* ZrTaTi2Si4 (zirconium tantalum titanium silicide) [Cmmm], -1.5% biaxial strain in the (001) plane: DFT-PBEsol cell parameter a 7.236 Å, b-axis lattice constant 8.797 Å, cell length c 3.821 Å, D_calc 6.558 g/cm³, average nearest-neighbor distance ⟨d_NN⟩ 2.623 Å, minimum first-shell distance around Ta 2.593 Å
* strontium iodide [Pnma], -1.5% uniaxial strain along [100]: DFT-PBE cell parameter a 12.38 Å, b-axis lattice constant 5.072 Å, cell length c 8.538 Å, D_calc 4.229 g/cm³, average nearest-neighbor distance ⟨d_NN⟩ 3.365 Å, minimum first-shell distance around Sr 3.339 Å [observed: SrI2 (Pnma): a = 12.328, b = 4.92, c = 8.384 Å (diffraction, on the paper's own axes); unstrained SrI2 (Pbca): density 4.55 g/cm³]
* CuGaSiO4 [Cc], -1% biaxial strain in the (001) plane: DFT-r2SCAN cell parameter a 5.959 Å, b-axis lattice constant 10.30 Å, cell length c 5.695 Å, D_calc 4.813 g/cm³, average nearest-neighbor distance ⟨d_NN⟩ 1.694 Å, minimum first-shell distance around Si 1.592 Å
* ordered InSb0.25As0.75 [P3m1], -1.6% biaxial strain in the (0001) plane: DFT-PBEsol cell parameter a 4.304 Å, cell length c 14.53 Å, D_calc 5.742 g/cm³, average nearest-neighbor distance ⟨d_NN⟩ 2.647 Å, minimum first-shell distance around Sb 2.736 Å, first-shell Sb bond distance (max.) 2.816 Å
* InAlN2 [Cm], -1.5% uniaxial strain along [010]: DFT-PBEsol cell parameter a 12.17 Å, b-axis lattice constant 3.257 Å, cell length c 5.801 Å, D_calc 5.545 g/cm³, average nearest-neighbor distance ⟨d_NN⟩ 1.955 Å, minimum first-shell distance around Al 1.868 Å
* Cu2Bi2AsNCl2 [R3m], at 1.5 GPa: rVV10 cell parameter a 3.455 Å, cell length c 46.83 Å, D_calc 7.254 g/cm³, average nearest-neighbor distance ⟨d_NN⟩ 2.446 Å, ⟨d_NN⟩ (As site, 3-fold coordination) 2.446 Å
* KLi4NbO5 [P-1], -1.5% biaxial strain in the (001) plane: DFT-PBEsol cell parameter a 5.675 Å, b-axis lattice constant 5.801 Å, cell length c 8.258 Å, D_calc 3.418 g/cm³, average nearest-neighbor distance ⟨d_NN⟩ 1.970 Å, minimum first-shell distance around Li 1.860 Å [observed: KLi4NbO5 (P-1): a = 8.169, b = 5.922, c = 5.897 Å (single crystal, X-ray diffraction, on the paper's own axes)]
* RuCoNi3Al5 intermetallic [Amm2], -1.5% uniaxial strain along [010]: DFT-PBE cell parameter a 2.999 Å, b-axis lattice constant 4.014 Å, cell length c 20.38 Å, D_calc 6.374 g/cm³, average nearest-neighbor distance ⟨d_NN⟩ 2.499 Å, minimum first-shell distance around Ni 2.499 Å
* MgY4ScOs2 intermetallic [R-3m], at 3 GPa: DFT-PBE cell parameter a 4.959 Å, cell length c 24.44 Å, D_calc 7.707 g/cm³, average nearest-neighbor distance ⟨d_NN⟩ 3.016 Å, minimum first-shell distance around Os 3.002 Å, first-shell Os bond distance (max.) 3.556 Å
* ScSnSe2I [I-4m2]: DFT-PBEsol cell parameter a 4.409 Å, cell length c 16.68 Å, D_calc 4.593 g/cm³, average nearest-neighbor distance ⟨d_NN⟩ 2.735 Å
* LuAuSn [F-43m], at 1 GPa: DFT-PBE cell parameter a 6.632 Å, D_calc 11.17 g/cm³, average nearest-neighbor distance ⟨d_NN⟩ 2.872 Å, minimum first-shell distance around Au 2.872 Å, first-shell Au bond distance (max.) 2.872 Å, change in cell volume -1.139 % [observed: LuAuSn (F-43m) at ambient pressure: a = 6.565 Å (X-ray diffraction)]
* ordered Hf0.5Ti0.5O2 [Pmn2_1], at 20 GPa: DFT-PBE cell parameter a 3.058 Å, b-axis lattice constant 9.330 Å, cell length c 4.499 Å, D_calc 7.514 g/cm³, average nearest-neighbor distance ⟨d_NN⟩ 1.954 Å, minimum first-shell distance around Hf 2.029 Å [observed: Hf0.5Ti0.5O2 (Pbcn) at ambient pressure: density 7.21 g/cm³]